DFT results

tetragonal Zr5Ir3N (P4/mmm, tetragonal) by DFT (r2SCAN) => calculated energy band gap 0.00 eV
rhombohedral HoBi2RhO6 (R3, rhombohedral) by DFT (r2SCAN) => formation enthalpy -1.78 eV atom⁻¹
cubic RbAlO2 (Fd-3m, cubic) by hybrid DFT (HSE06) => cell volume per atom 16.2 Å^3/atom [experimental value: volume = 15.47 Å³/atom (diffraction)]
cubic Mg3SbCl3 (Pm-3m, cubic) by r²SCAN+rVV10 => cell volume per atom 23.4 Å^3/atom
cubic Nb7Bi (Pm-3, cubic) by DFT (r2SCAN) => cell volume per atom 18.9 Å^3/atom
trigonal NaB2AsO6 (P-31c, trigonal) by DFT (r2SCAN) => formation enthalpy -2.08 eV atom⁻¹
trigonal MgTi2CdC (P3m1, trigonal) by DFT (PBEsol) => room-temperature resistivity 15.4 micro-ohm cm
KTaOCl3 (P2/m) by DFT (r2SCAN) => calculated E_g (direct) 0.98 eV
LiPdGe2 (Pbam) by DFT (r2SCAN) => ρ_calc 6.72 g/cc, E_compound − E_competing phases 68 meV/atom, crystal binding energy relative to isolated atoms 3.69 eV atom⁻¹, DOS at the Fermi level 0.25 per eV per atom
tetragonal LiBeAs (P4/nmm, tetragonal), temperature: 300 by DFT (r2SCAN) => c-axis lattice thermal conductivity at 300 K from the Boltzmann transport equation with r2SCAN 4.74 W/m-K
monoclinic LiBeB2N3 (Cm, monoclinic) by DFT (r2SCAN) => cell volume per atom 9.5 Å^3/atom
B1 YN by DFT (r2SCAN) => electron density-of-states effective mass 0.641 m_0, smallest principal value of the conduction-band effective mass tensor 0.223 m_0, heaviest principal electron mass 0.223 m_0, energy of the next band above the CBM at the same k-point, relative to the CBM 5.00 eV, m*_DOS,h 1.282 m_0, lowest hole effective mass in any crystal direction 0.505 m_0
tetragonal Ir2Be2B (P4/nmm, tetragonal) by DFT (r2SCAN) => magnetic moment per atom 0.00 μB per atom
hexagonal KTiS2 (P63/mmc, hexagonal) by r²SCAN, from the Fermi surface => direction-averaged plasma frequency 1.50 eV
trigonal LiLaI2 (P-3m1, trigonal) by r²SCAN+rVV10 => formation enthalpy -1.29 eV atom⁻¹
cubic PdTl2 (Fm-3m, cubic) by r²SCAN, from the optical spectrum => ω_p,intra 7.04 eV
orthorhombic NaLiBeF4 (Pnma, orthorhombic) by DFT (r2SCAN) => ρ_calc 2.54 g/cc, E_compound − E_competing phases -1 meV/atom, crystal binding energy relative to isolated atoms 4.72 eV atom⁻¹
ZrHS (P4/nmm) by DFT (r2SCAN) => ρ_calc 4.78 g/cc, crystal binding energy relative to isolated atoms 4.83 eV atom⁻¹, DOS at the Fermi level 0.626 per eV per atom
beta-SrBr2 by r²SCAN+rVV10, under hydrostatic pressure => bulk modulus from hydrostatic compression 33 GPa
trigonal CoNiBeSi2 (P3m1, trigonal) by DFT (r2SCAN) => cell volume per atom 11.0 Å^3/atom
tetragonal LuOI (P4/nmm, tetragonal) by PBE0 => bandgap calculated with the PBE0 hybrid functional 4.90 eV
tetragonal RhAu3Cd4 (P4/mmm, tetragonal) by DFT-LDA => cell volume per atom 17.1 Å^3/atom
tetragonal Dy2BiN (P4/nmm, tetragonal) by DFT (PBEsol) => mean linear thermal expansion coefficient at 300 K (full QHA, PBEsol) 10.1 ×10⁻⁶ K⁻¹, degree of compensation of positive thermal expansion by NTE modes at T = 300 K, calculated with PBEsol 0.0 %
Li3MnOF3 (P4/nmm) by DFT (r2SCAN) => formation enthalpy -2.81 eV atom⁻¹